First-principles data

Formula & Symmetry & Case & Method & Volume [Å^3/atom] & observed \\
\hline
InAl4P4As & R3m, No. 160 & uniaxial strain ∥ [1-100]: +2% & PBEsol & 22.1 & - \\
BaMgO2 & P4/nmm, No. 129 & - & AM05 & 15.0 & - \\
ZnIr2Sn2 & C2/m, No. 12 & - & PBEsol & 17.9 & - \\
Zn2SnO4 & Cmmm, No. 65 & - & CAM-B3LYP & 11.8 & - \\
SrCaMg4Si2Sn2 & Amm2, No. 38 & - & HSE12 & 24.7 & - \\
TiWS2Se2 & P-3m1, No. 164 & under an applied pressure of 6 GPa & GFN1-xTB (tight binding) & 15.7 & - \\
B2NP & P-4m2, No. 115 & under an applied pressure of 2 GPa & PET-OMAD-S (machine-learned potential) & 8.6 & - \\
GaAlP2 & R3m & +0.75% biaxial strain in the (0001) plane & PBEsol & 20.5 & - \\
Li3TaSSe3 & R3m & - & PBEsol & 29.2 & - \\
BeCdSe2 & P-4m2, No. 115 & - & r2SCAN+D4 & 22.2 & - \\
NbPd & Pmma & - & SevenNet-0 (machine-learned potential) & 16.6 & - \\
KRb3Pt2H4 & P-4m2 & - & PBEsol & 25.3 & - \\
Sc3Pd2Zn & P4/mmm, No. 123 & - & HSE06 & 18.3 & - \\
CrZnSn2O6 & R3, No. 146 & - & SevenNet-l3i5 (machine-learned potential) & 12.2 & - \\
akimotoite (MgSiO3) & R-3, No. 148 & uniaxial strain ∥ [1-100]: +0.75% & r²SCAN & 8.8 & unstrained MgSiO3 (R-3): volume 8.75 Å³/atom (diffraction) \\
Cu2HgSnSe3Te & Cm & -0.5% biaxial strain in the (010) plane & PET-OMAD-S (machine-learned potential) & 25.3 & - \\